[DFT-r2SCAN] Y2Ir2In [Immm] (remark: without LO-TO splitting): highest optical phonon frequency at Γ = 187 cm-1
[DFT-r2SCAN] magnesium metastannate [C2/m] (remark: without LO-TO splitting): highest optical phonon frequency at Γ = 703 cm-1
[DFT (LDA)] YAu2Si2 [I4/mmm], +6.75% shear strain between [110] and [001] (remark: without LO-TO splitting): highest optical phonon frequency at Γ = 511 cm-1
[DFT-HSE06] BaTiTa2O8 [P-3m1], on the lattice of BaTiV2O8 (remark: without LO-TO splitting): highest optical phonon frequency at Γ = 1095 cm-1
[DFT-PBEsol] La2CoSn [R3m], -0.8% biaxial strain in the (11-20) plane (remark: without LO-TO splitting): highest optical phonon frequency at Γ = 194 cm-1
[DFT-PBEsol] Cs2NaRhF6 [Fm-3m], +3% biaxial strain in the (001) plane (remark: without LO-TO splitting): highest optical phonon frequency at Γ = 509 cm-1
[DFT-r2SCAN] ScRh2PtB [P4/mmm], on the lattice of ScRh2NiB (remark: without LO-TO splitting): highest optical phonon frequency at Γ = 903 cm-1
[BEEF-vdW] CaAuP [P63/mmc] (remark: without LO-TO splitting): highest optical phonon frequency at Γ = 219 cm-1
[DFT-PBEsol] ordered Sn0.2Si0.8C [R3m] (remark: without LO-TO splitting): highest optical phonon frequency at Γ = 925 cm-1
[MACE-MPA-0 (machine-learned potential)] RuPt [P4/mmm], +1.8% shear strain between [100] and [001] (remark: without LO-TO splitting): highest optical phonon frequency at Γ = 165 cm-1
[Stillinger-Weber (force field)] ordered Cd0.8Zn0.2S0.8Se0.2 [R3m] (remark: without LO-TO splitting): highest optical phonon frequency at Γ = 423 cm-1
[PET-OMat-S (machine-learned potential)] manganese aluminum boride MAB phase, -1% uniaxial strain along [100] (remark: without LO-TO splitting): highest optical phonon frequency at Γ = 910 cm-1
[DFT-PBEsol] rock-salt scandium monoselenide [Fm-3m], +2% biaxial strain in the (001) plane (remark: without LO-TO splitting): highest optical phonon frequency at Γ = 255 cm-1
[MACE-MPA-0 (machine-learned potential)] magnesium sulphide [F-43m] (remark: without LO-TO splitting): highest optical phonon frequency at Γ = 303 cm-1; vs measured: MgS (Fm-3m): highest zone-centre phonon 240 cm⁻¹ (infrared spectroscopy)
[DFT-HSE06] KLiCu2Br4 [I222], +0.5% uniaxial strain along [010] (remark: without LO-TO splitting): highest optical phonon frequency at Γ = 300 cm-1
[SevenNet-l3i5+D3(BJ) (machine-learned potential)] ordered PbHf0.5Ti0.5O3 [Imm2], at 12 GPa (remark: without LO-TO splitting): highest optical phonon frequency at Γ = 855 cm-1
[MACE-MPA-0 (machine-learned potential)] In5GaP4Sb2 [C222], +1% uniaxial strain along [010], other dimensions held (remark: without LO-TO splitting): highest optical phonon frequency at Γ = 302 cm-1
[SevenNet-0 (machine-learned potential)] K3OI [Pm-3m] (remark: without LO-TO splitting): highest optical phonon frequency at Γ = 221 cm-1
[MACE-MPA-0 (machine-learned potential)] W4GaGe [P4/mmm] (remark: without LO-TO splitting): highest optical phonon frequency at Γ = 233 cm-1
[optB88-vdW] Hf2TiTe6 [R-3] (remark: without LO-TO splitting): highest optical phonon frequency at Γ = 207 cm-1
[DFT-HSE06] Pb3ZnSe2Te2 [R3m] (remark: without LO-TO splitting): highest optical phonon frequency at Γ = 153 cm-1
[DFT-PBEsol] K2ZnPbO4 [P2/m], on the lattice of K2CdPbO4 (remark: without LO-TO splitting): highest optical phonon frequency at Γ = 454 cm-1
[DFT-PBEsol] BaGeO3 [R-3], +1% biaxial strain in the (11-20) plane, other dimensions held (remark: without LO-TO splitting): highest optical phonon frequency at Γ = 658 cm-1
[DFT-PBEsol] MoPt2-type VPt2 [Immm] (remark: without LO-TO splitting): highest optical phonon frequency at Γ = 234 cm-1
[DFT-r2SCAN] Ru2CoAl4 [R-3m] (remark: without LO-TO splitting): highest optical phonon frequency at Γ = 351 cm-1
[DFT-PBEsol] Zr3Sn [Cmcm] (remark: without LO-TO splitting): highest optical phonon frequency at Γ = 207 cm-1
[DFT-PBEsol] Ba2ScBiO6 [Fm-3m] (remark: without LO-TO splitting): highest optical phonon frequency at Γ = 709 cm-1
[DFT-PBEsol] Mg2Cd5S7 [R3m] (remark: without LO-TO splitting): highest optical phonon frequency at Γ = 382 cm-1
[DFT-PBEsol] Ag3GaP2O8 [C2/m], on the lattice of Na3GaP2O8 (remark: without LO-TO splitting): highest optical phonon frequency at Γ = 1079 cm-1
[MACE-MPA-0 (machine-learned potential)] CsFeF6 [R-3m] (remark: doubtful: it relaxed to a cell whose proportions differ from the given one's by over 8%; without LO-TO splitting): highest optical phonon frequency at Γ = 518 cm-1
[PET-OMat-S (machine-learned potential)] epsilon-tantalum mononitride [P-62m], -1.6% biaxial strain in the (0001) plane (remark: without LO-TO splitting): highest optical phonon frequency at Γ = 706 cm-1
[DFT-PBEsol] ordered AlP0.8As0.2 [I-4m2] (remark: without LO-TO splitting): highest optical phonon frequency at Γ = 466 cm-1